[DFT (r2SCAN)] Mg2RuIrSn4 [Amm2, #38]: DOS at the Fermi level = 0.33 per eV per atom
[r2SCAN+rVV10] Rb2PaI5F [I4mm, #107]: volume per atom = 43.1 Å3/atom
[DFT (r2SCAN)] Zr2Ni3Ge [P63/mmc, #194]: average Bader charge of Zr = 1.43 e, average Bader charge of Ni = -0.71 e, average Bader charge of Ge = -0.72 e
[DFT (r2SCAN)] LaOF [F-43m, #216]: E_form = -4.11 eV/atom; vs lab value: LaOF (R-3m): formation enthalpy -1211 kJ/mol (powder, 298 K, oxide melt drop solution calorimetry)